First-principles data

## Mo2S3Se (space group C2/m), sheet, 2 layers
rev-vdW-DF2 results
electron affinity: 4.65 eV

## CoCu2 (space group P-3m1, No. 164)
PBE results
lattice constant a: 2.520 Å
lattice constant c: 6.334 Å
density: 8.867 g/cm³
mean distance to the nearest neighbour: 2.520 Å
shortest distance between two atoms: 2.520 Å

## low cristobalite (silica), (001)-oriented surface, 8.9 Å film
SCAN results
remark: doubtful: it includes the strain energy of another functional's geometry
surface energy: 2.18 J/m2
observed: SiO2 (phase not stated): mean surface energy = 0.287 J/m²

## PbSnSeTe (space group R3m, No. 160), (11-20)-oriented surface, 4.5 Å film
PBE0@PBE results
calculated band gap: 2.36 eV

## Pt3ZnS5O (space group Amm2, No. 38)
PBE results
calculated band gap: 0.00 eV

## cubic perovskite sodium antimonate
LDA results
volume: 11.8 Å³/atom
observed: NaSbO3 (R-3): volume = 12.92 Å³/atom (diffraction)

## ZnLa2TiO6 (space group R-3, No. 148), neutral vacancy on the La sublattice, 30-atom cell
PBE results
remark: doubtful: the moment doesn't fit the electron count, so bands are partly filled on this k-mesh
net spin moment of the cell: 2.236 μB
largest spin moment on one atom: 0.287 μB

## ZrO2 (zirconia), (100) film, about 7 Å thick, with Se for the outermost O
PBEsol results
calculated smallest direct gap: 0.195 eV